Computed values

HISS predicts that MgGaAlSeSTe₂ (P1, No. 1) (+0.5% biaxial strain parallel to (010)) has a calculated smallest direct gap of 3.151 eV.
DFT-LDA predicts that Ba2Lu2O5 (P4/mmm) (-1.5% biaxial strain in the (001) plane) has a calculated smallest direct gap of 1.898 eV.
HSE06+D3 predicts that CaAgSeCl (R-3m, No. 166) (+3% biaxial strain parallel to (0001)) has a calculated smallest direct gap of 2.602 eV, an energy relative to the unstrained cell of 9.214 meV/atom and a mean in-plane stress, positive in tension of 1.816 GPa.
HSE gives AcHgO₆I (P312, No. 149) (+1.5% biaxial strain parallel to (0001)) a calculated smallest direct gap of 3.081 eV.
PBEsol+D3 gives Te₂P₂Se (R-3m, No. 166) a calculated smallest direct gap of 0.388 eV.
HSE gives SrCa₂O₃ (P-3m1, No. 164) (under 6 GPa pressure) a calculated smallest direct gap of 5.226 eV.
DD-r2SCANH gives ordered Zn₂AsI₀.₅Br₀.₅ (I-4, No. 82) (-1.6% biaxial strain parallel to (100)) a calculated smallest direct gap of 2.588 eV.
HSE gives ordered In₀.₂Ga₀.₈N (I-4, No. 82) a calculated smallest direct gap of 2.346 eV. In the lab, In0.2Ga0.8N (alloy, P63mc) shows a band gap of 2.4 eV (film, 298 K, n-type, corrected for Fermi energy using interpolated electron mass, resonant Raman scattering).
r²SCAN gives AgInSe2O8 (C2/m) a calculated smallest direct gap of 1.664 eV.
DFT-LDA gives NaTlI2 (R3m) a calculated smallest direct gap of 2.274 eV.
DD-PBE0 predicts that K₂MgSnS₄ (I-42m, No. 121) has a calculated smallest direct gap of 4.284 eV.
HSE predicts that ordered CaSe₀.₈Te₀.₂ (I4/m, No. 87) has a calculated smallest direct gap of 3.340 eV.
RS-DDH gives tetragonal scheelite BiVO₄ (I4₁/a, No. 88) a calculated smallest direct gap of 3.443 eV.
GGA-PBEsol predicts that ordered Ba₀.₂₅Sr₀.₇₅Te (Pm-3m, No. 221) has a calculated smallest direct gap of 1.482 eV.
HSE06+D3(BJ) gives Zr₃SSe₅ (P3m1, No. 156) (lattice fixed to that of Sn₃SSe₅) a calculated smallest direct gap of 1.702 eV.
MS0 gives MgZn3Te4 (Amm2) a calculated smallest direct gap of 1.674 eV. Experiment gives MgZn3Te4 (alloy, F-43m) a band gap of 2.4 eV (UV-vis-NIR transmittance).
HSE gives scheelite CaWO₄ (+3% axial strain along [001] at fixed cross-section) a calculated smallest direct gap of 5.848 eV, an energy relative to the unstrained cell of 4.129 meV/atom and a uniaxial stress, positive in tension of 3.223 GPa.
HISS predicts that ZnIn3AsS4 (P1) has a calculated smallest direct gap of 2.658 eV, a hole mass (harmonic mean over directions) of 0.491 m_e, a shear modulus (Hill average) of 21.45 GPa, a Young's modulus (Hill average) of 53.10 GPa, a Poisson's ratio (Hill average) of 0.238 and a longitudinal speed of sound in a polycrystal of 3.753 km/s.
GGA-PBEsol gives GaAl₂B₂N₅ (Imm2, No. 44) (under 8 GPa pressure) a calculated smallest direct gap of 2.803 eV.
r²SCAN predicts that TaNO (I4₁md, No. 109) (-1.5% biaxial strain parallel to (001)) has a calculated smallest direct gap of 2.438 eV. Measurements on unstrained TaNO (C2/m) find a smallest direct gap of 2.59 eV (powder, optical).
revPBE0 gives GaN a calculated smallest direct gap of 3.938 eV. As measured, GaN (P63mc) has a band gap of 3.42 eV (wurtzite, 300 K).
HSE06+D3 gives 2H-WS₂ (P6₃/mmc, No. 194) (under +1.12% shear between [11-20] and [0001]) a calculated smallest direct gap of 2.325 eV, an energy relative to the unstrained cell of 0.078 meV/atom and a shear stress of 0.131 GPa. As measured, unstrained WS2 (P63/mmc) has a smallest direct gap of 1.98 eV (300 K, A exciton transition energy, exciton binding not added).
evGW0@r2SCAN predicts that ordered In₀.₇₅Ga₀.₂₅Se (R3m, No. 160) (-1.5% biaxial strain parallel to (0001)) has a calculated smallest direct gap of 1.668 eV.
r²SCAN predicts that In2PAs (R3m) (+1% biaxial strain in the (0001) plane) has a calculated smallest direct gap of 0.402 eV.
HSE gives In₃Al₄P₇ (R3m, No. 160) (+3.6% axial strain along [1-100] at fixed cross-section) a calculated smallest direct gap of 2.276 eV.
PBE0 predicts that Mg₂ZnO₃ (I4/mmm, No. 139) (+2.4% axial strain along [110] at fixed cross-section) has a calculated smallest direct gap of 5.651 eV.
HSE06+D3 gives ordered In₀.₅Ga₀.₅S₀.₇₅Se₀.₂₅ (P3m1, No. 156) (under 3 GPa pressure) a calculated smallest direct gap of 1.914 eV.
DD-r2SCANH gives scheelite-type LuVO₄ a calculated smallest direct gap of 4.820 eV. Experimentally, LuVO4 (I41/amd) has a band gap of 3.87 eV (luminescence excitation spectra).
r2SCAN+rVV10 gives Ca₃Tl₃SeS₂Cl₃ (Cm, No. 8) (+2% axial strain along [100] at fixed cross-section) a calculated smallest direct gap of 3.085 eV.
HISS predicts that Be₂Si₂BiSb₃ (C2, No. 5) has a calculated smallest direct gap of 1.458 eV.
sX-LDA gives Sr₂Mn₂OTe₂F₂ (I4/mmm, No. 139) (-0.5% axial strain in the [110] direction) a calculated smallest direct gap of 2.757 eV and a largest spin moment on one atom of 4.662 μB.
revM11 gives BeGa₂SiN₄ (I-42m, No. 121) (lattice fixed to that of BeAl₂SiN₄) a calculated smallest direct gap of 10.60 eV.